When rock-salt ScSe is calculated with DFT-PBE, the compression modulus is 82 GPa.
We ran PET-OMat-S (machine-learned potential) on TiTaAl2 [I4/mmm] and found that its compression modulus is 137 GPa.
When LiF [Fm-3m] is calculated with DFT (LDA), the compression modulus is 87 GPa. When it is measured, the bulk modulus is 67.1 GPa (NaCl structure, 298 K, adiabatic).
We ran PET-OMAD-S (machine-learned potential) on bcc Rb (4 GPa) and found that its compression modulus is 14 GPa. Measurements on Rb (bcc (Rb-I), Im-3m) at ambient pressure find a bulk modulus of 2.46 GPa (powder, 300 K, x-ray diffraction).
We ran SevenNet-0 (machine-learned potential) on orthorhombic VTaN2 [Imm2] and found that its compression modulus is 329 GPa.
We ran DFT-PBEsol on Ba4TeS3 [Pm-3m] and found that its compression modulus is 41 GPa.
When rock-salt CaSe [Fm-3m] (1.5 GPa) is calculated with DFT-PBEsol, the compression modulus is 59 GPa. Experimentally, CaSe (Fm-3m) at ambient pressure has a bulk modulus of 52 GPa (298 K, isothermal).
When Fe [Fm-3m] is calculated with PET-OMAD-S (machine-learned potential), the compression modulus is 300 GPa. Experimentally, Fe (Im-3m) has a bulk modulus of 170 GPa (293 K).
We ran PET-OMAD-S (machine-learned potential) on MgCu2-type Pd2Ba and found that its compression modulus is 81 GPa.
When MgAgAs-type PtLuSb is calculated with DFT-PBEsol, the compression modulus is 116 GPa.
When B2 CuSc [Pm-3m] is calculated with DFT-r2SCAN, the compression modulus is 96 GPa.
When HgZn2S3 [P3m1] is calculated with Stillinger-Weber (force field), the compression modulus is 86 GPa.
We ran GFN1-xTB (tight binding) on chalcopyrite GaAlAs2 [I-42d] and found that its compression modulus is 61 GPa.
We ran PET-OMAD-S (machine-learned potential) on CdHgSe2 [R3m] and found that its compression modulus is 51 GPa.
When YScCu2 [Fm-3m] is calculated with DFT-PBE, the compression modulus is 79 GPa.
When cubic GaPtLi2 [F-43m] is calculated with PET-OMAD-S (machine-learned potential), the compression modulus is 87 GPa.
We ran DFT-PBEsol on AlB2-type NbB2 [P6/mmm] and found that its compression modulus is 303 GPa.
We ran DFT-PBEsol on orthorhombic CdSe [Cmc2_1] and found that its compression modulus is 52 GPa. Experiment gives CdSe (P63mc) a bulk modulus of 54 GPa (polycrystal, 298 K).
We ran DFT-PBE on cubic Pb4TeSe3 [Pm-3m] and found that its compression modulus is 44 GPa.
We ran DFT-PBEsol on cristobalite-type BPO4 (biaxial ε_∥ = +1%, (110) plane) and found that its compression modulus is 54 GPa. Measurements on BPO4 (I-4) find a bulk modulus of 56 GPa (powder, high-pressure X-ray diffraction).
When tetragonal TiHfN2 [P4/mmm] is calculated with PET-OMAD-S (machine-learned potential), the compression modulus is 275 GPa.
We ran PET-OMAD-S (machine-learned potential) on C49 TiSi2 and found that its compression modulus is 133 GPa. As measured, TiSi2 (Fddd) has a bulk modulus of 148.9 GPa (single crystal, Hill average of Nakamura's measured elastic constants).
When rhombohedral GaInO2 [R-3m] is calculated with PET-OMAD-S (machine-learned potential), the compression modulus is 132 GPa.
We ran PET-OMAD-S (machine-learned potential) on L12 Pd3La [Pm-3m] and found that its compression modulus is 235 GPa.
When La4Bi3Sb [Pm-3m] is calculated with DFT-PBEsol, the compression modulus is 54 GPa.
We ran PET-MAD-S 1.6 (machine-learned potential) on tetragonal GaBP2 [P-4m2] and found that its compression modulus is 117 GPa.
When tetragonal CuRuNb2 [I4/mmm] is calculated with DFT-PBEsol, the compression modulus is 218 GPa.
We ran PET-MAD-S 1.6 (machine-learned potential) on ZrSiC2 [P3m1] and found that its compression modulus is 160 GPa.
We ran PET-MAD-S 1.6 (machine-learned potential) on ScInN2 [P-4m2] and found that its compression modulus is 136 GPa.
When cubic CoSe2 [Pa-3] is calculated with DFT-PBEsol, the compression modulus is 130 GPa.
We ran PET-OMAD-S (machine-learned potential) on tetragonal Ti2HfC3 [I4/mmm] and found that its compression modulus is 242 GPa.
We ran revPBE on trigonal Sn2CuAu [P-3m1] and found that its compression modulus is 70 GPa.